We ran MS2 on hexagonal Na₃P (space group P6₃/mmc, hexagonal) and found that its calculated smallest direct gap is 0.903 eV.
When TaWMo (space group Fmm2) (-3% uniaxial strain along [100]) is calculated with LAK, the density of states within about 0.2 eV of the Fermi level is 0.442 states/eV per atom and the mean Fermi velocity is 7.699 10⁵ m/s.
When N₃NaSi₂ (space group Cmc2₁, orthorhombic) is calculated with PET-OMAD-S (machine-learned potential), the volume is 10.6 Å³/atom. In experiments on it, the volume is 10.59 Å³/atom (293 K, diffraction).
When La₂MgP₂Te (space group P6̄m2, hexagonal) is calculated with HSE06@PBE, the calculated band gap is 1.92 eV.
We ran DFT-PBEsol on Hf₃Se₈Zr (space group P4̄2m, tetragonal) and found that its density is 7.579 g/cm³, its mean distance to the nearest neighbour is 2.639 Å, its lattice constant a is 6.468 Å, its lattice constant c is 6.591 Å and its mean distance from the Se site to its 2 nearest neighbours is 2.678 Å.
When a freestanding sheet of BiSbSeTe₂ (+1.5% uniaxial strain along a shortest lattice vector) is calculated with DFT-PBE, the calculated band gap is 0.69 eV.
We ran DFT (LDA) on Ag₅S₄Sb (space group Cmc2₁, orthorhombic) (remark: doubtful: it includes the strain energy of another functional's geometry) and found that its formation energy is -0.14 eV/atom.
We ran GFN1-xTB (tight binding) on InGaPAs (space group R3m) (+1.2% biaxial strain in the (0001) plane) and found that its volume is 24.8 Å³/atom.